DFT results

| formula | symmetry | theory | remark | result | experiment |
|---|---|---|---|---|---|
| LuFe4Hf3O12 | No. 1 | r2SCAN+U | - | maximum local moment m_max 3.94 μB; saturation magnetization 0.00 T; magnetic energy difference ΔE = E_other − EFM (lowest-energy other order) -31 meV per magnetic atom | - |
| RbPrTe4 | No. 125 | HSE06 | 4f levels left out | calculated smallest direct band-gap energy Eg,dir 1.59 eV | - |
| CoWN2 | No. 194 | r2SCAN | - | volume per atom 9.7 Å^3/atom | - |
| CsPaS3 | No. 62 | r2SCAN+rVV10 | - | volume per atom 31.1 Å^3/atom | - |
| Hf3Ir3PbBi2 | No. 44 | r2SCAN | - | volume per atom 22.0 Å^3/atom | - |
| Tl5Be3F11 | No. 156 | r2SCAN+rVV10 | - | calculated density 6.58 g/cc; formation energy with respect to competing phases 39 meV per atom; E_coh 4.43 eV/atom | - |
| GdCu2I4Br | No. 87 | r2SCAN | - | maximum local moment m_max 6.97 μB; saturation magnetization 0.00 T; magnetic energy difference ΔE = E_other − EFM (lowest-energy other order) -1 meV per magnetic atom | - |
| CoO2 (cobalt(IV) oxide) | No. 58 | r2SCAN+rVV10 | - | volume per atom 8.4 Å^3/atom | CoO2 (Cm): volume 10.12 Å³/atom (diffraction) |
| NaUWO6 | P21 | r2SCAN+U | - | maximum local moment m_max 0.87 μB; saturation magnetization 0.00 T; magnetic energy difference ΔE = E_other − EFM (lowest-energy other order) -1 meV per magnetic atom | - |
| Sc3Co2ZnIn3 | No. 174 | r2SCAN | the magnetic order is undecided | magnetic moment 0.09 μB/atom | - |
| double perovskite Ca2MnReO6 | No. 14 | r2SCAN+U | - | calculated density 5.83 g/cc; formation energy with respect to competing phases -34 meV per atom; DOS at EF 0.06 per eV per atom | - |
| Tl2MnO4 | C2/m | r2SCAN+rVV10 | - | formation energy -1.27 eV/atom | - |
| Au3Al4 | I-43d | PBE | - | calculated density 9.51 g/cc; E_coh 3.58 eV/atom; DOS at EF 0.30 per eV per atom | - |
| vacancy-ordered double perovskite cesium palladium(IV) bromide | No. 225 | an optimally tuned hybrid (PBE-based, with a spin-orbit correction) | - | calculated optimally tuned hybrid-functional separation between the lowest direct gap and the fundamental gap 0.11 eV | - |
| TaCo5 | No. 216 | r2SCAN | - | maximum local moment m_max 1.80 μB; saturation magnetization 1.24 T; absolute value of the spin polarization at EF 56 %; magnetic energy difference ΔE = E_other − EFM (lowest-energy other order) 74.1 meV per magnetic atom | - |
| Cd3SnAs2Te2 | No. 26 | PBEsol | - | formation energy -0.21 eV/atom | - |
| NaBa2VO5 | No. 108 | r2SCAN | - | calculated density 4.57 g/cc; formation energy with respect to competing phases 101 meV per atom; E_coh 5.39 eV/atom | - |
| K2LiRhCl6 | No. 12 | r2SCAN+rVV10 | - | magnetic moment 0.00 μB/atom | - |
| MnTlAs | No. 139 | r2SCAN | - | maximum local moment m_max 3.87 μB; saturation magnetization 0.00 T; absolute value of the spin polarization at EF 0.0 %; magnetic energy difference ΔE = E_other − EFM (lowest-energy other order) -378 meV per magnetic atom | - |
| La2HfN2S2 | No. 139 | PBE | - | formation energy -1.88 eV/atom | - |
| CoCrO(PO4) | No. 62 | a study of an altermagnet's splitting in HSE06 (with r2SCAN+U's k-mesh correction) | from a coarse k-mesh | HSE06-calculated average altermagnetic (AM) splitting of opposite-spin bands 0.018 eV | - |
| CuWO3F2 | P21/m | r2SCAN | - | volume per atom 12.7 Å^3/atom | - |
| NiPo (nickel polonide) | No. 194 | r2SCAN | - | magnetic moment 0.00 μB/atom | - |
| Li2NiFeO4 | P2/m | HSE06 | - | magnetic moment 0.00 μB/atom | - |
| Ba2CePaO6 | C2/m | r2SCAN | - | shear modulus μ 47 GPa; Young's modulus of elasticity 125 GPa | - |
| Mg4TiSiO8 | No. 11 | r2SCANh | - | formation energy -3.10 eV/atom | - |
| Hf5Sn2Te4S8 | No. 12 | r2SCAN+rVV10 | - | calculated density 6.06 g/cc; formation energy with respect to competing phases 46 meV per atom; E_coh 5.26 eV/atom | - |
| Dy3Pt5Al | No. 189 | PBE | - | calculated density 14.20 g/cc; formation energy with respect to competing phases 21 meV per atom; DOS at EF 0.46 per eV per atom | - |
| MoO3·2H2O | P1 | r2SCAN+U+rVV10 | - | volume per atom 10.7 Å^3/atom | - |
| La2Mn2GeO7 | No. 113 | r2SCAN | - | formation energy -2.69 eV/atom | - |
| Fe3Rh3Si2 | No. 115 | r2SCAN | - | magnetic moment 1.32 μB/atom | - |
| Li3PdSi | No. 198 | r2SCAN+rVV10 | - | calculated density 3.65 g/cc; E_coh 3.31 eV/atom; DOS at EF 0.186 per eV per atom | - |